At the PBE+D3(BJ) level, monoclinic WMo3S5Se3 (No. 8) (-1.5% biaxial strain in the (100) plane) shows an energy relative to the unstrained cell of 6.877 meV/atom and a mean in-plane stress, positive in tension of -4.136 GPa.
At the revPBE level, tetragonal La2NiCuSb4 (No. 115) shows a volume of 25.7 Å³ per atom.
At the r²SCAN level, trigonal Ba3ZrTi2O9 (No. 164) shows a computed smallest direct gap of 2.713 eV.
At the PBEsol level, rhombohedral TaNbC2 (No. 166) (+3.6% biaxial strain in the (0001) plane) shows a volume of 11.5 Å³ per atom.
At the PBEsol level, orthorhombic ZrHf3Si4 (No. 36) (Cmc21 order with 50% unlike pairs) shows a volume of 16.8 Å³ per atom.
At the PET-OMat-S (machine-learned potential) level, tetragonal GdHf2Ge2 (No. 139) shows a formation energy of -0.59 eV per atom.
According to PBEsol+SOC, a nanosheet of MoS2 has a computed smallest direct gap of 1.727 eV.
At the GLLB-SC level, monoclinic Ga8P7Sb (No. 8) shows a hole mass (harmonic mean over directions) of 0.236 m_e.
At the PBE level, BaCaMg2Zn2 (Amm2) shows a longest distance from Mg to its first shell of neighbours of 3.636 Å.
According to LDA, a sheet of SnSe2 (remark: without LO-TO splitting) has a highest zone-center phonon of 265 cm⁻¹.
When unstrained TiO2 (anatase, I41/amd) is measured, the band gap is 3.2 eV (bulk value). According to PBE, tetragonal TiO2 (No. 137) (on the lattice of HfO2) has a computed band gap of 1.79 eV.
According to optB88-vdW, orthorhombic Ti2CuAl (No. 65) (at 4 GPa) has a volume of 14.8 Å³ per atom.
At the HSE06@PBE level, trigonal CdSiMoO6 (No. 149) (+2.4% uniaxial strain along [1-100]) shows a computed smallest direct gap of 3.917 eV.
At the HSE06@PBE level, Ag2AlInTe4 (I-4) (-1.6% biaxial strain in the (001) plane) shows a computed smallest direct gap of 1.429 eV.
According to LDA, AgCu5Cl6 (P3m1) (-0.75% uniaxial strain along [11-20]) has a lattice constant a of 3.679 Å, a lattice constant c of 19.07 Å, a density of 4.770 g/cm³, a mean distance to the nearest neighbour of 2.251 Å, a shortest distance from Cl to its first shell of neighbours of 2.217 Å and a longest distance from Cl to its first shell of neighbours of 2.434 Å.
According to PET-OMat-S (machine-learned potential), Mg14ZnAl (Amm2) has a formation energy of 0.00 eV per atom.
Experimentally, unstrained La2Zr2O7 (Fd-3m) has a volume of 14.35 Å³/atom (diffraction). According to PET-MAD-S 1.6 (machine-learned potential), pyrochlore La2Zr2O7 (+3% uniaxial strain along [001]) has a volume of 14.5 Å³ per atom.
At the Tersoff (force field) level, hexagonal-diamond Ge (No. 194) (+1% uniaxial strain along [11-20], other dimensions held) shows an energy relative to the unstrained cell of 1.095 meV/atom and a uniaxial stress, positive in tension of 1.541 GPa.
According to PBEsol, orthorhombic ScInGaN3 (No. 44) (-2.4% biaxial strain in the (001) plane) has a lowest optical phonon at the zone centre (negative if imaginary) of 105.5 cm⁻¹, a mean electronic relative permittivity of 6.968 and a long-wavelength refractive index (mean over directions) of 2.640.
According to LDA, orthorhombic Hf2GeSiO8 (No. 47) has a hole mass (harmonic mean over directions) of 2.070 m_e.
In the lab, unstrained TaC (Fm-3m) shows a volume of 11.04 Å³/atom (diffraction). According to PET-MAD-S 1.6 (machine-learned potential), B1 TaC (-2% uniaxial strain along [111]) has a volume of 11.0 Å³ per atom.
Measurements on TiP (P63/mmc) find a formation enthalpy of -282.8 kJ/mol (298 K, relative to red phosphorus). At the LDA level, cubic TiP (No. 225) (started as C2/m) shows a formation energy of -1.25 eV per atom.
At the LDA level, monoclinic AuIn3Sn4 (No. 12) shows a density of states within about 0.2 eV of the Fermi level of 0.474 states/eV per atom.
At the Stillinger-Weber (force field) level, CdZn3Se2Te2 (Pm) (remark: without LO-TO splitting) shows a highest zone-center phonon of 317 cm⁻¹.